DFT results

ZnSnSSe (P63mc), (0001) biaxial strain, ε = +0.5%; MS-PBEl; calculated Eg (direct): 1.206 eV
InAl4PSb4 (I-4); evGW0@r²SCAN; calculated Eg (direct): 2.107 eV
KTlO (C2/m), +1.6% uniaxial strain along [100]; LDA; calculated Eg (direct): 1.599 eV
Pb3CdTe4 (Amm2); B1WC; calculated Eg (direct): 1.339 eV
NaCuBi2O2S2 (P-4m2); GW (G0W0 from r²SCAN); calculated Eg (direct): 1.440 eV; median optical transition energy E_med: 5.213 eV
vacancy-ordered double perovskite caesium hexachloroplatinate (Fm-3m), [110] axis strained uniaxially by -0.8%; DSH; calculated Eg (direct): 5.101 eV; vs experiment: unstrained Cs2PtCl6 (Fm-3m): optical gap 2.16 eV (powder)
Ag3AsSe3 (R3c), ε_biax = +1.5% in the (0001) plane, all other strains zero; HSE06@PBE; calculated Eg (direct): 1.747 eV
SiO2 (P21); DD-RSH-CAM; calculated Eg (direct): 10.83 eV; vs experiment: SiO2 (P42/mnm): optical gap 8.75 eV (single crystal, 290 K, optical absorption threshold)
C2F6Se (P21/m), P = 3 GPa; rev-vdW-DF2; calculated Eg (direct): 2.739 eV
SeS (P1), at 3 GPa; HSE06+D3; calculated Eg (direct): 2.482 eV
Pb7STe6 (R-3m); HSE06; calculated Eg (direct): 1.070 eV
orthorhombic magnesium silicon nitride, P = 6 GPa; r2SCAN; calculated Eg (direct): 5.527 eV; vs experiment: MgSiN2 (Pna21): smallest direct gap 6.35 eV (film, optical transmittance)
Li2PbO3 (lithium metaplumbate) (Cmc21); r2SCAN; calculated Eg (direct): 1.546 eV
Cs2HfClBr5 (I4mm); TPSSh; calculated Eg (direct): 4.233 eV
C12H8AgN5O3 (C2), P = 6 GPa; LDA; calculated Eg (direct): 1.259 eV
C10H5ClF2As2OS (P-1); PBE0-1/3; calculated Eg (direct): 4.017 eV
In3Al2PSb4 (Cm); r2SCAN; calculated Eg (direct): 0.579 eV
Cu2In2Te3S (C2), +2.4% uniaxial strain along [001]; GW (G0W0 from HSE06); calculated Eg (direct): 0.937 eV
Be6CdHgSe8 (F-43m); HSE06; calculated Eg (direct): 2.837 eV; median optical transition energy E_med: 7.054 eV
Al3P2As (P3m1), P = 2 GPa; GW (G0W0 from LDA); calculated Eg (direct): 2.994 eV
Na3Cu3Sb2Se2S6 (P1); HLE16; calculated Eg (direct): 0.881 eV
AsRhF6 (R-3); HSE06; calculated Eg (direct): 3.524 eV
β-indium monoselenide; evGW@r²SCAN; calculated Eg (direct): 1.559 eV; vs experiment: band gap 1.34 eV (12 K, photoluminescence)
Ge2SSeTe2 (P2); HSE06; calculated Eg (direct): 1.102 eV; median optical transition energy E_med: 4.435 eV